Computed values

Q: What does hybrid DFT (HSE06) give for Ca3VN3 (Cmcm)?
A: The theoretical band-gap energy is 1.88 eV.

Task: estimate the DD-r2SCANH with spin-orbit coupling result for CaY2BeO5 (Pnma).
Answer: theoretical band-gap energy 5.83 eV

Task: estimate the hybrid DFT (HSE06) result for LiCuGa2Te4 (I-4).
Answer: theoretical band-gap energy 1.81 eV

Q: What does HSE06+D3 give for Al2SnTe (I-42d)?
A: The theoretical band-gap energy is 1.60 eV.

Task: estimate the DD-r2SCANH with spin-orbit coupling result for CuAl2AsSe2 (I-4m2).
Answer: theoretical band-gap energy 1.98 eV

Q: What does r2SCAN+rVV10 give for Sm2Te3 (Immm) (remark: 4f levels left out)?
A: The theoretical band-gap energy is 0.81 eV.
Experimentally, Sm2Te3 (Pnma) has a band gap of 0.7 eV.

Q: What does DFT (r2SCAN) give for Mn2Se3 (C2/m)?
A: The theoretical band-gap energy is 0.00 eV.

Q: What does r2SCANh give for Zn8Ga15SbO32 (R-3m)?
A: The theoretical band-gap energy is 1.88 eV.

Task: estimate the hybrid DFT (HSE06) result for B3 BeTe.
Answer: theoretical band-gap energy 2.66 eV
Measurements on BeTe (F-43m) find a band gap of 2.8 eV (indirect).

Q: What does hybrid DFT (HSE06) give for Nb2P4O15 (P21)?
A: The theoretical band-gap energy is 5.34 eV.

Q: What does hybrid DFT (HSE06) give for Magnéli phase V5O9 (P-1)?
A: The theoretical band-gap energy is 1.46 eV.
In experiments on it, the band gap is 0.2 eV.

Task: estimate the DFT (r2SCAN) result for Ca3Ag8 (Im-3m).
Answer: theoretical band-gap energy 0.00 eV

Q: What does hybrid DFT (HSE06) give for Zr3CuN (Cmcm)?
A: The theoretical band-gap energy is 0.00 eV.

Q: What does hybrid DFT (HSE06) give for MgCdS2 (P-4m2)?
A: The theoretical band-gap energy is 3.15 eV.

Task: estimate the r2SCAN+rVV10 result for CdGa6Te10 (C2).
Answer: theoretical band-gap energy 1.04 eV

Task: estimate the r2SCANh result for In6WO12 (R-3).
Answer: theoretical band-gap energy 3.62 eV

Q: What does hybrid DFT (HSE06) give for FeNbO4 (C2/m)?
A: The theoretical band-gap energy is 3.66 eV.
Experiment gives FeNbO4 (alloy, Pbcn) a band gap of 2.08 eV (photoelectrochemical spectral response).

Q: What does hybrid DFT (HSE06) give for Ba2YAgO4 (P4/mmm)?
A: The theoretical band-gap energy is 3.17 eV.

Q: What does hybrid DFT (HSE06) give for Hf2GeN (P63/mmc)?
A: The theoretical band-gap energy is 0.00 eV.

Q: What does hybrid DFT (HSE06) give for Al35IrN36 (P3m1)?
A: The theoretical band-gap energy is 1.83 eV.

Task: estimate the DFT (r2SCAN) result for Mn2TiO6 (P-31m).
Answer: theoretical band-gap energy 1.74 eV

Task: estimate the hybrid DFT (HSE06) result for Ca16N8SF7 (P-1).
Answer: theoretical band-gap energy 0.72 eV

Q: What does hybrid DFT (HSE06) give for ν-DyBO3 (remark: 4f levels left out)?
A: The theoretical band-gap energy is 7.26 eV.

Q: What does DFT (r2SCAN) give for In10Sn6S21 (P1)?
A: The theoretical band-gap energy is 0.99 eV.